Calculated properties

Calculations on Li$_{6}$AsO$_{5}$I (F$\bar{4}$3m, no. 216) with HSE06 yield an electron effective mass of 0.50 m_e.
Calculations on Hg$_{3}$BeTe$_{4}$ (P3m1, no. 156) with SCAN0 yield a calculated smallest direct gap of 0.937 eV.
Calculations on Mg2Zn2S3Se (P3m1) with SOGGA yield a calculated smallest direct gap of 1.786 eV.
With HSE06, we obtain for Ge2Sn7C (R3m) a density of states within about 0.2 eV of the Fermi level of 0.109 states/eV per atom.
Calculations on MnCuN (P4/nmm) (at 12 GPa) with r2SCAN yield a density of states within about 0.2 eV of the Fermi level of 0.364 states/eV per atom, a spin polarisation near the Fermi level of 7.98 % and a largest spin moment on one atom of 3.081 μB.
Calculations on ordered Hf$_{0.5}$Zr$_{0.5}$Cu (P4mm, no. 99) with r2SCAN yield a density of 9.691 g/cm³, a mean distance to the nearest neighbour of 2.694 Å, a lattice constant a of 3.278 Å, a lattice constant c of 6.327 Å and a mean distance from the Cu site to its 14 nearest neighbours of 2.933 Å.
With PBEsol, we obtain for AgTeO (P1, no. 1) (-1% isotropic strain within the (001) plane) a lattice constant a of 4.155 Å, a lattice constant b of 4.556 Å, a lattice constant c of 6.505 Å, a density of 7.241 g/cm³, a mean distance to the nearest neighbour of 2.184 Å and a shortest distance from O to its first shell of neighbours of 1.897 Å.
With evGW@r²SCAN, we obtain for A-type Y$_{2}$O$_{3}$ (P$\bar{3}$m1, no. 164) a calculated band gap of 6.6 eV. Measurements on Y2O3 (Ia-3) find a band gap of 5.6 eV (approximate value).
Calculations on Pb2CdTeO6 (Fm-3m) with LDA (VWN) yield an electron effective mass of 0.34 m_e.
Calculations on Ru$_{2}$TaZr (P4/mmm, no. 123) with HSE06 yield an elastic Debye temperature of 364.9 K.
With HSE06, we obtain for Cd$_{4}$RbP$_{2}$As (R$\bar{3}$m, no. 166) (ε$_{biax}$ = +1.5% in the (0001) plane, all other strains zero) a calculated smallest direct gap of 0.464 eV.
Calculations on Pd$_{5}$CaSi (P4/mmm, no. 123) with PBEsol yield a density of states within about 0.2 eV of the Fermi level of 0.336 states/eV per atom, a shear modulus (Hill average) of 49.73 GPa, a Young's modulus (Hill average) of 133.4 GPa, an elastic constant C11 of 190.5 GPa, an elastic constant C12 of 131.4 GPa and an elastic constant C13 of 105.7 GPa.
Calculations on Sc$_{2}$Sr$_{3}$O$_{5}$Te (P4/mmm, no. 123) with HSE06 yield a volume of 17 Å³/atom.
Calculations on KLi2F3 (Immm) (+0.8% biaxial strain in the (010) plane) with PET-MAD-S 1.6 (machine-learned potential) yield an energy relative to the unstrained cell of 0.365 meV/atom and a mean in-plane stress, positive in tension of 0.639 GPa.
With PET-OMat-S (machine-learned potential), we obtain for AuBa$_{2}$ (Amm2, no. 38) (remark: without LO-TO splitting) a highest zone-center phonon of 89 cm-1.
With PET-OMat-S (machine-learned potential), we obtain for Zr2VMo3N6 (P312) a formation energy of -0.9 eV/atom.
With LDA, we obtain for Ga5Al3Sb2As6 (Amm2) (remark: doubtful: it includes the strain energy of another functional's geometry) an energy of mixing from Ga5Al3Sb8 and Ga5Al3As8 in the Amm2 structure of 12.69 meV/atom.
With HSE06+D3, we obtain for ordered Hf$_{0.5}$Zr$_{0.5}$S$_{1.5}$Se$_{0.5}$ (Pm, no. 6) a lowest optical phonon at the zone centre (negative if imaginary) of 63.47 cm⁻¹.
With PBEsol, we obtain for corundum V$_{2}$O$_{3}$ (R$\bar{3}$c, no. 167) (+1% isotropic strain within the (11$\bar{2}$0) plane) a magnetic moment of 0.4 μB/atom.
Calculations on ordered AgAl$_{0.5}$Ga$_{0.5}$S$_{0.5}$Se$_{1.5}$ (P1, no. 1) with PBEsol (remark: doubtful) yield a mean electronic relative permittivity of 8.046 and a long-wavelength refractive index (mean over directions) of 2.837.
Calculations on Ga$_{2}$Hf (Cmcm, no. 63) with HSE06 yield a lowest optical phonon at the zone centre (negative if imaginary) of 66.22 cm⁻¹.
With HSE06, we obtain for α-Ta$_{2}$C (remark: doubtful: it includes the strain energy of another functional's geometry) a formation energy of -0.8 eV/atom. Measurements on it find a formation enthalpy of -200.4 kJ/mol (powder, 298 K, torsion-effusion CO equilibrium pressures at 1740-1900 K).
Calculations on ordered In$_{0.5}$Al$_{0.5}$Sb (R3m, no. 160) with HSE06 yield a volume of 32 Å³/atom.
With PET-MAD-S 1.6 (machine-learned potential), we obtain for PdNbGe (P6$_{3}$mc, no. 186) a volume of 16 Å³/atom.